Calculated properties

Q: What does LDA give for HgP₂ in No. 194 (at a pressure of 4 GPa) (remark: doubtful: it relaxed to a cell whose proportions differ from the given one's by over 8%)?
A: The average volume per atom is 17.9 Å3/atom.

Task: estimate the r2SCAN0 result for Hf₂ZrS₆ in No. 8.
Answer: average volume per atom 22.7 Å3/atom

Task: estimate the rMS-RPBEl result for TiV₂ in No. 227.
Answer: average volume per atom 15.0 Å3/atom

Task: estimate the HSE06 result for Sc₂IrCu in No. 225 (under biaxial strain of +2.4% in the (110) plane).
Answer: average volume per atom 17.2 Å3/atom

Task: estimate the PET-OMat-S (machine-learned potential) result for Ta₃W₂V in No. 123.
Answer: average volume per atom 16.7 Å3/atom

In experiments on LiTaO3 (R3c), the volume is 10.56 Å³/atom (diffraction).
Task: estimate the PBEsol result for LiTaO₃ in No. 2.
Answer: average volume per atom 12.2 Å3/atom

Measurements on unstrained SnO2 (P42/mnm) find a volume of 11.92 Å³/atom (diffraction).
Task: estimate the WC result for rutile SnO₂ in No. 136 (under biaxial strain of +1.5% in the (100) plane).
Answer: average volume per atom 12.2 Å3/atom

Task: estimate the PBEsol result for Na₂BiSbSe₄ in No. 10.
Answer: average volume per atom 25.9 Å3/atom

Task: estimate the r2SCAN+D4 result for La₄O in No. 221.
Answer: average volume per atom 27.8 Å3/atom

Task: estimate the r2SCAN result for LaCu₃ in No. 166.
Answer: average volume per atom 18.6 Å3/atom

Q: What does PBEsol give for Ca₄AsSbO in No. 107 (under biaxial strain of +1.6% in the (100) plane)?
A: The average volume per atom is 24.3 Å3/atom.

Task: estimate the LDA result for ZrAgGa2 in P4/mmm (-1.5% biaxial strain in the (001) plane).
Answer: average volume per atom 16.4 Å3/atom

Task: estimate the r2SCAN+rVV10 result for MoPd₆Al in No. 123.
Answer: average volume per atom 14.6 Å3/atom

Q: What does PBEsol give for Ga₃AlPAs₃ in No. 25 (under biaxial strain of -3% in the (001) plane)?
A: The average volume per atom is 21.3 Å3/atom.

Task: estimate the AM05 result for Cs₂Ag₂ZrS₃Se in No. 1.
Answer: average volume per atom 29.5 Å3/atom

Q: What does r2SCAN+SOC give for ZrPdGa in No. 187?
A: The average volume per atom is 17.2 Å3/atom.

Task: estimate the PET-OMat-S (machine-learned potential) result for FeIr₇ in No. 225 (remark: not the ground state).
Answer: average volume per atom 14.2 Å3/atom

Task: estimate the PBEsol result for CaIrSn in P4/nmm.
Answer: average volume per atom 22.5 Å3/atom

Q: What does PBEsol give for Sr₃ZnN₂O in No. 123?
A: The average volume per atom is 18.1 Å3/atom.

Q: What does HSE06 give for Mg₄SSe₃ in No. 38?
A: The average volume per atom is 25.4 Å3/atom.

Q: What does r2SCAN give for SrAg2Te2 in P-3m1?
A: The average volume per atom is 29.5 Å3/atom.

Q: What does PBEsol give for RbAgMgCl4 in I4mm?
A: The average volume per atom is 26.3 Å3/atom.

Measurements on AgCl (Fm-3m) find a volume of 21.33 Å³/atom (diffraction).
Q: What does r2SCAN+D3(BJ) give for rock-salt AgCl?
A: The average volume per atom is 20.8 Å3/atom.

Task: estimate the r2SCAN result for In4AlN4As in Imm2.
Answer: average volume per atom 16.6 Å3/atom